Sc3In3Ga2N8 (space group P2/m); HISS; computed band-gap energy: 3.1 eV
Y2GaC (space group R-3m); DFT (LDA); cell volume per atom: 20 A^3/atom
As₂GaIn₂Sb (space group #156), ε = +1.6% along [0001], all other strain components zero; r2SCAN+SOC; energy relative to the unstrained structure: 2.491 meV per atom; tension-positive uniaxial stress: 1.713 GPa
Ca₂Ge₃O₈ (space group #12); DFT-PBEsol; effective mass of electrons: 0.38 m₀
ordered NaBa₀.₅Sr₀.₅As (space group #115); CAM-B3LYP; cell volume per atom: 33 A^3/atom
Nb-V compound NbV₅ (space group #164); DFT-r2SCAN (remark: doubtful); electron-phonon resistivity at 300 K: 49 μΩ cm
In3GaP3As (space group Pm), -0.75% biaxial strain in the (001) plane; DFT (LDA); computed band-gap energy: 0.4 eV
B2PSb (space group P-4m2), +3.38% shear strain between [110] and [001]; DFT-HSE06; computed minimum direct band gap: 1.281 eV
Ru2CuAl3 (space group Cmmm); PET-OMat-S (machine-learned potential) (remark: without LO-TO splitting); maximum zone-center phonon frequency (no LO-TO splitting): 381 cm⁻¹
Sc-Cu-Zn compound Sc₃Cu₂Zn (space group #123), ε_[110] = +0.5%, uniaxial; DFT-HSE06 (remark: without LO-TO splitting); maximum zone-center phonon frequency (no LO-TO splitting): 237 cm⁻¹
B2 CoFe (space group Pm-3m), +1.2% biaxial strain in the (110) plane; DFT-PBEsol; cell volume per atom: 11 A^3/atom; vs measured: unstrained CoFe (Pm-3m): volume = 11.66 Å³/atom (diffraction)
copper aluminum diselenide (space group #156); DFT-HSE06; computed band-gap energy: 0.2 eV; vs measured: CuAlSe2 (I-42d): band gap = 2.61 eV (diffuse reflectance)
yttrium molybdenum oxide Y₆MoO₁₂ (space group #148), ε_[112̄0] = -1.5%, uniaxial; DFT-r2SCAN (remark: without LO-TO splitting); maximum zone-center phonon frequency (no LO-TO splitting): 763 cm⁻¹
MgV4InN2 (space group P-6m2); DFT (LDA); D(E) averaged from about 0.2 eV below to about 0.2 eV above EF: 0.759 states/eV per atom
Ta-Nb-Ru compound Ta₂NbRu (space group #123), under biaxial strain of -2.25% in the (100) plane; OFR2; D(E) averaged from about 0.2 eV below to about 0.2 eV above EF: 0.514 states/eV per atom; mean magnitude of the group velocity on the Fermi surface: 5.507 10⁵ m/s; energy relative to the unstrained structure: 19.41 meV per atom; mean in-plane stress (negative in compression): -8.502 GPa
Al₃GeLa (space group #107); DFT (LDA); ΔEf: -0.4 eV/atom